DFT results

* ordered Ga0.625Al0.375Se in No. 156: MACE-MPA-0+D3(BJ) (machine-learned potential) single-crystal elastic constant C44 13.02 GPa
* ordered Ge0.5Sn2.5N4 in No. 166: PET-MAD-S 1.6 (machine-learned potential) single-crystal elastic constant C44 91.69 GPa, Poisson's ratio from the Hill-averaged bulk and shear moduli 0.261, HV (empirical estimate) 16.15 GPa, longitudinal sound speed in the polycrystalline material 6.728 km s⁻¹, polycrystalline transverse sound velocity 3.828 km s⁻¹, ΘD (elastic) 543.8 K
* ordered Cd0.25Hg0.25Zn0.5S in No. 156: SevenNet-0 (machine-learned potential) single-crystal elastic constant C44 17.29 GPa, Poisson's ratio from the Hill-averaged bulk and shear moduli 0.343, longitudinal sound speed in the polycrystalline material 4.021 km s⁻¹, polycrystalline transverse sound velocity 1.967 km s⁻¹, ΘD (elastic) 230.3 K
* Ta2CoCu in No. 123: EAM (force field) (remark: doubtful: it relaxed to a cell whose proportions differ from the given one's by over 8%) single-crystal elastic constant C44 117.9 GPa, Poisson's ratio from the Hill-averaged bulk and shear moduli 0.357, longitudinal sound speed in the polycrystalline material 3.648 km s⁻¹, polycrystalline transverse sound velocity 1.718 km s⁻¹, ΘD (elastic) 238.3 K
* NbMo3 in P4/mmm: SevenNet-0 (machine-learned potential) single-crystal elastic constant C44 40.57 GPa, Poisson's ratio from the Hill-averaged bulk and shear moduli 0.422, longitudinal sound speed in the polycrystalline material 5.500 km s⁻¹, polycrystalline transverse sound velocity 2.015 km s⁻¹, ΘD (elastic) 267.9 K
* MoP in I41md: PET-MAD-S 1.6 (machine-learned potential) single-crystal elastic constant C44 111.2 GPa, Poisson's ratio from the Hill-averaged bulk and shear moduli 0.259, longitudinal sound speed in the polycrystalline material 6.837 km s⁻¹, polycrystalline transverse sound velocity 3.897 km s⁻¹, ΘD (elastic) 529.3 K [experiment: MoP (hexagonal WC-type, P-6m2): Debye temperature = 573 K (single crystal, calorimetric, specific heat)]
* Au2GaAlO4 in P-3m1: SevenNet-l3i5 (machine-learned potential) single-crystal elastic constant C44 35.46 GPa
* CuAlTi2O6 in No. 146: rigid-ion Morse (force field) single-crystal elastic constant C44 54.67 GPa, Poisson's ratio from the Hill-averaged bulk and shear moduli 0.313, longitudinal sound speed in the polycrystalline material 7.744 km s⁻¹, polycrystalline transverse sound velocity 4.044 km s⁻¹, ΘD (elastic) 635.9 K
* Li2CdSiTe4 in No. 82: PET-OMAD-S (machine-learned potential) single-crystal elastic constant C44 16.62 GPa
* rock-salt VC in Fm-3m: DFT-PBE single-crystal elastic constant C44 188.8 GPa, Poisson's ratio from the Hill-averaged bulk and shear moduli 0.220, longitudinal sound speed in the polycrystalline material 10.11 km s⁻¹, polycrystalline transverse sound velocity 6.052 km s⁻¹, ΘD (elastic) 957.9 K [experiment: Poisson's ratio = 0.22 (cubic)]
* Fe in Fm-3m: DFT-PBEsol (remark: doubtful) single-crystal elastic constant C44 279.1 GPa, Poisson's ratio from the Hill-averaged bulk and shear moduli 0.242, longitudinal sound speed in the polycrystalline material 7.837 km s⁻¹, polycrystalline transverse sound velocity 4.573 km s⁻¹, ΘD (elastic) 704.4 K [experiment: Fe (Im-3m): Poisson's ratio = 0.29 (Armco iron), longitudinal speed of sound = 5.85 km/s (293 K, isotropic solid), transverse speed of sound = 3240 m/s (293 K); Fe (α, Im-3m): Debye temperature = 467 K (bulk)]
* Nb4TiC2N3 in No. 187: MACE-MPA-0 (machine-learned potential) single-crystal elastic constant C44 65.86 GPa, Poisson's ratio from the Hill-averaged bulk and shear moduli 0.350, longitudinal sound speed in the polycrystalline material 8.223 km s⁻¹, polycrystalline transverse sound velocity 3.946 km s⁻¹, ΘD (elastic) 592.6 K
* Ag3CuNi2Sn2 in No. 115: SevenNet-0 (machine-learned potential) single-crystal elastic constant C44 16.49 GPa, Poisson's ratio from the Hill-averaged bulk and shear moduli 0.432, longitudinal sound speed in the polycrystalline material 3.586 km s⁻¹, polycrystalline transverse sound velocity 1.239 km s⁻¹, ΘD (elastic) 165.7 K
* ordered Cs0.5Rb0.5I in No. 123: SevenNet-l3i5+D3(BJ) (machine-learned potential) single-crystal elastic constant C44 6.36 GPa, Poisson's ratio from the Hill-averaged bulk and shear moduli 0.283, longitudinal sound speed in the polycrystalline material 2.292 km s⁻¹, polycrystalline transverse sound velocity 1.261 km s⁻¹, ΘD (elastic) 117.7 K
* InGaScAlS6 in No. 146: SevenNet-0 (machine-learned potential) single-crystal elastic constant C44 21.43 GPa
* ordered In0.5Ga0.5AlO3 in No. 146: MACE-MPA-0 (machine-learned potential) single-crystal elastic constant C44 89.45 GPa, Poisson's ratio from the Hill-averaged bulk and shear moduli 0.281, longitudinal sound speed in the polycrystalline material 7.618 km s⁻¹, polycrystalline transverse sound velocity 4.203 km s⁻¹, ΘD (elastic) 647.9 K
* rock-salt ZrN in Fm-3m: DFT-PBE single-crystal elastic constant C44 123.1 GPa, Poisson's ratio from the Hill-averaged bulk and shear moduli 0.245, longitudinal sound speed in the polycrystalline material 7.956 km s⁻¹, polycrystalline transverse sound velocity 4.622 km s⁻¹, ΘD (elastic) 666.2 K [experiment: C44 = 138 GPa (rock salt), Poisson's ratio = 0.25, Debye temperature = 515 K (calorimetric)]
* SnSi5 in No. 156: GFN1-xTB (tight binding) single-crystal elastic constant C44 30.61 GPa
* Mg4GaSb in No. 166: PET-MAD-S 1.6 (machine-learned potential) single-crystal elastic constant C44 31.13 GPa
* ordered Mg0.5Zn0.5Te in No. 123: SevenNet-0 (machine-learned potential) single-crystal elastic constant C44 22.15 GPa, Poisson's ratio from the Hill-averaged bulk and shear moduli 0.326, longitudinal sound speed in the polycrystalline material 3.989 km s⁻¹, polycrystalline transverse sound velocity 2.026 km s⁻¹, ΘD (elastic) 229.7 K
* Au3NbSe4 in P-43m: DFT-PBE single-crystal elastic constant C44 13.27 GPa
* Al5NP2As2 in No. 160: PET-OMAD-S (machine-learned potential) single-crystal elastic constant C44 34.09 GPa
* Sn3C2Ge in P3m1: MACE-MPA-0 (machine-learned potential) single-crystal elastic constant C44 19.02 GPa, Poisson's ratio from the Hill-averaged bulk and shear moduli 0.375, HV (empirical estimate) 3.336 GPa, longitudinal sound speed in the polycrystalline material 4.207 km s⁻¹, polycrystalline transverse sound velocity 1.880 km s⁻¹, ΘD (elastic) 232.4 K
* Sr2FeVO6 in No. 123: PET-OMat-S (machine-learned potential) single-crystal elastic constant C44 93.99 GPa, Poisson's ratio from the Hill-averaged bulk and shear moduli 0.239, longitudinal sound speed in the polycrystalline material 7.037 km s⁻¹, polycrystalline transverse sound velocity 4.121 km s⁻¹, ΘD (elastic) 593.4 K
* Ga6AlSb3As4 in R3m: PET-OMat-S (machine-learned potential) single-crystal elastic constant C44 29.08 GPa, Poisson's ratio from the Hill-averaged bulk and shear moduli 0.243, HV (empirical estimate) 4.869 GPa, longitudinal sound speed in the polycrystalline material 4.361 km s⁻¹, polycrystalline transverse sound velocity 2.541 km s⁻¹, ΘD (elastic) 281.9 K
* GaAlBi2 in P3m1: PET-OMat-S (machine-learned potential) single-crystal elastic constant C44 16.67 GPa, Poisson's ratio from the Hill-averaged bulk and shear moduli 0.267, longitudinal sound speed in the polycrystalline material 3.133 km s⁻¹, polycrystalline transverse sound velocity 1.766 km s⁻¹, ΘD (elastic) 180.9 K
* fcc gold: DFT-PBE single-crystal elastic constant C44 27.78 GPa, Poisson's ratio from the Hill-averaged bulk and shear moduli 0.435, longitudinal sound speed in the polycrystalline material 3.029 km s⁻¹, polycrystalline transverse sound velocity 1.029 km s⁻¹, ΘD (elastic) 133.2 K [experiment: C44 = 42 GPa (cubic, single crystal, 296.5 K), Poisson's ratio = 0.42 (fcc), longitudinal speed of sound = 3240 m/s, or 3.24 km/s (293 K, hard-drawn), transverse speed of sound = 1.2 km/s (293 K, hard drawn), Debye temperature = 165 K (fcc, 0 K, calorimetric)]
* TaW6Mo in No. 166: PET-OMat-S (machine-learned potential) single-crystal elastic constant C44 132.4 GPa, Poisson's ratio from the Hill-averaged bulk and shear moduli 0.306, longitudinal sound speed in the polycrystalline material 5.019 km s⁻¹, polycrystalline transverse sound velocity 2.655 km s⁻¹, ΘD (elastic) 348.3 K
* FeCo4Ni3 in No. 115: PET-OMat-S (machine-learned potential) single-crystal elastic constant C44 140.7 GPa, Poisson's ratio from the Hill-averaged bulk and shear moduli 0.283, longitudinal sound speed in the polycrystalline material 5.861 km s⁻¹, polycrystalline transverse sound velocity 3.224 km s⁻¹, ΘD (elastic) 482.1 K
* Ag2HgSiTe4 in No. 121: MACE-MPA-0+D3(BJ) (machine-learned potential) single-crystal elastic constant C44 15.09 GPa, Poisson's ratio from the Hill-averaged bulk and shear moduli 0.388, longitudinal sound speed in the polycrystalline material 2.968 km s⁻¹, polycrystalline transverse sound velocity 1.271 km s⁻¹, ΘD (elastic) 136.0 K
* FePtPd3Ni3 in No. 115: EAM (force field) single-crystal elastic constant C44 79.20 GPa
* BaHg in No. 221: DFT-PBE single-crystal elastic constant C44 14.78 GPa, Poisson's ratio from the Hill-averaged bulk and shear moduli 0.266, longitudinal sound speed in the polycrystalline material 2.317 km s⁻¹, polycrystalline transverse sound velocity 1.309 km s⁻¹, ΘD (elastic) 129.4 K